At the HSE level, MoNi5 (P-62m) shows a N(E) within ~0.2 eV of EF of 0.593 states/eV per atom, a G_VRH of 74.04 GPa, an E_VRH of 201.5 GPa, a stiffness matrix element C11 of 360.6 GPa, a stiffness matrix element C12 of 208.1 GPa and a stiffness matrix element C13 of 152.1 GPa.
At the r²SCAN level, ScCo2Sn (Fm-3m) (at 15 GPa) (remark: without LO-TO splitting) shows a highest Γ-point phonon frequency of 303 cm-1.
At the r2SCAN+D3(BJ) level, As3KMg4 (R-3m) (remark: without LO-TO splitting) shows a highest Γ-point phonon frequency of 360 cm-1.
According to HSE, AsGaIn2PSb (Cm) (under +1.12% shear between [100] and [010]) has a calculated minimum direct band gap of 0.458 eV, a strain energy of 0.284 meV/atom and a stress in shear of 0.294 GPa.
According to r2SCAN+SOC, AsCuSnTe (R3m) has a N(E) within ~0.2 eV of EF of 0.182 states/eV per atom and a Fermi velocity averaged over the Fermi surface of 4.136 10⁵ m/s.
According to GGA-PBEsol, Al2S2Se (Immm) has a frequency of the lowest Γ-point optical mode (negative values denote imaginary frequencies) of 48.56 cm-1, an average high-frequency dielectric constant of 8.286 and a static refractive index n(0) averaged over directions of 2.879.
According to HSE, GaNaO4Sn (I-4) (lattice fixed to that of NaGaGeO4) has a calculated minimum direct band gap of 4.140 eV.
According to r²SCAN, Po2Rb3Se2Ta (Fmm2) has an ε(0) of 8.
As measured, unstrained MgTa2O6 (P42/mnm) has a static permittivity of 28 (powder, microwave dielectric measurement). According to r²SCAN, MgTa2O6 (P42/mnm) (+3% biaxial strain in the (001) plane, other dimensions held) has an ε(0) of 42.
At the HISS level, Ca2CdSe6Zn3 (P3m1) shows a calculated minimum direct band gap of 2.547 eV.
According to HSE, AlNi2Rh (P4/mmm) (lattice fixed to that of Pt2RhAl) has a calculated bandgap energy of 0.0 eV.
According to GGA-PBEsol, Cd2MgSn (P4/mmm) (remark: without LO-TO splitting) has a highest Γ-point phonon frequency of 187 cm-1.
At the GGA-PBEsol level, Ag2BaCdZn (F222) (remark: doubtful: it relaxed to a cell whose proportions differ from the given one's by over 8%) shows a frequency of the lowest Γ-point optical mode (negative values denote imaginary frequencies) of 50.41 cm-1.
According to r²SCAN, CGeSi6 (P3m1) ((0001) in-plane biaxial strain of +0.5%) (remark: without LO-TO splitting) has a highest Γ-point phonon frequency of 643 cm-1.
According to HSE, BaCaGe2Zn2 (P-3m1) has a bulk modulus B0 of 48 GPa.
Experimentally, unstrained Ni3Co (alloy, Fm-3m) has an ordered moment of 1.9 μB (for Co, neutron diffuse scattering). According to GGA-PBEsol, L12 Ni3Co (Pm-3m) (+1.6% biaxial strain in the (001) plane) has a N(E) within ~0.2 eV of EF of 1.531 states/eV per atom, a Fermi velocity averaged over the Fermi surface of 2.178 10⁵ m/s, a spin polarization ratio near the Fermi energy of -79.24 %, a largest on-site spin moment of 1.718 μB, a strain energy of 4.958 meV/atom and a direction-averaged in-plane stress σip (positive for tension) of 4.326 GPa.